First-principles data

Task: estimate the PBEsol result for YAlWSe6 (P312).
Answer: formation energy from the elements -0.70 eV/atom

Task: estimate the PET-OMat-S (machine-learned potential) result for YCuSe2 (P2/m, #10).
Answer: formation energy from the elements -1.23 eV/atom

Task: estimate the r2SCAN result for InCrO2 (R-3m, #166) (+1.5% equibiaxial strain in (11-20)).
Answer: atomic volume 12.9 A^3/atom

Task: estimate the LDA result for InGaN2 (P3m1, #156) (-1% strain applied along the [0001] axis).
Answer: computed energy gap 0.39 eV
Measurements on In0.5Ga0.5N (alloy, wurtzite, P63mc) find a band gap of 1.75 eV (film, 295 K, optical absorption).

Q: What does optB88-vdW give for Ta5Pt (C2/m, #12) (+1.5% equibiaxial strain in (100))?
A: The density of states within about 0.2 eV of the Fermi energy is 0.708 states/eV per atom, the E_strained − E_unstrained is 6.991 meV/atom and the average in-plane normal stress (+ tensile, − compressive) is 3.942 GPa.

Q: What does LDA give for BaCuAs (P6_3/mmc, #194)?
A: The density of states within about 0.2 eV of the Fermi energy is 0.156 states/eV per atom.

Q: What does r2SCAN give for BaZn3In (I4mm, #107)?
A: The density of states within about 0.2 eV of the Fermi energy is 0.549 states/eV per atom.

Task: estimate the r2SCAN+D3(BJ)-ATM result for In3Ga2AlAs6 (C222, #21).
Answer: atomic volume 25.2 A^3/atom

Q: What does HSE06 give for BaAg2InSn (Imm2, #44)?
A: The density of states within about 0.2 eV of the Fermi energy is 0.353 states/eV per atom.

Q: What does PBEsol give for Ba2InO3F (P4/nmm, #129) (-1% equibiaxial strain in (001))?
A: The static k value is 23.2.

Task: estimate the rVV10 result for H6O2ICl (R3m, #160) ((0001)-plane biaxial strain: -3%, cell clamped out of plane).
Answer: softest optical mode frequency at q = 0 (negative if unstable) 85.79 1/cm

Task: estimate the PET-OMAD-S (machine-learned potential) result for Ge3Sn2Se4Te (R3m, #160).
Answer: atomic volume 24.4 A^3/atom

Task: estimate the PBEsol result for Zr2Pd4ZnAl (P-3m1, #164) (remark: without LO-TO splitting).
Answer: top zone-centre optical mode 320 1/cm

Q: What does r2SCAN give for Ca2ZnGa (Fm-3m, #225)?
A: The formation energy from the elements is -0.37 eV/atom.

Task: estimate the PBEsol result for Ir2PtCuAl4 (C222, #21).
Answer: resistivity ρ at 300 K 17.3 uOhm cm

Task: estimate the MACE-MPA-0+D3(BJ) (machine-learned potential) result for BaSrS2O8 (R-3) (remark: without LO-TO splitting).
Answer: top zone-centre optical mode 1080 1/cm

Task: estimate the PET-MAD-S 1.6 (machine-learned potential) result for YScCS (P63mc).
Answer: softest optical mode frequency at q = 0 (negative if unstable) 83.08 1/cm

Q: What does ωB97X give for K2NiF4-type Ca2SiO4 (I4/mmm)?
A: The computed energy gap is 11.32 eV.

Q: What does PBEsol give for Nb3C2 (R3m, #160)?
A: The elastic constant C33 is 418.0 GPa, the elastic constant C44 is 67.66 GPa, the directionally averaged bare plasma frequency is 4.254 eV, the ab-plane unscreened plasma frequency is 4.511 eV, the ħω_p,c is 3.685 eV and the direction-averaged ρλ is 12.32 10⁻¹⁶ Ω m².

Task: estimate the r2SCAN result for Li2Cd2BrCl5 (P1, #1).
Answer: softest optical mode frequency at q = 0 (negative if unstable) 63.90 1/cm

Task: estimate the HSE06 result for Cu2InAlSe4 (I-4, #82) (-0.75% equibiaxial strain in (001)) (remark: without LO-TO splitting).
Answer: top zone-centre optical mode 350 1/cm

Q: What does HSE03 give for Zr3ZnIn2 (P4/mmm, #123)?
A: The atomic volume is 20.8 A^3/atom.

Task: estimate the vdW-DF3-opt2 result for PbP (C2/m).
Answer: density of states within about 0.4 eV of the Fermi energy 0.446 states/eV per atom

Q: What does r2SCAN give for C54 titanium disilicide (Fddd, #70) (+0.8% equibiaxial strain in (100))?
A: The resistivity ρ at 300 K is 11.9 uOhm cm.
In experiments on TiSi2 (Fddd), the resistivity is 18 μΩ cm (bulk material, depends strongly on preparation).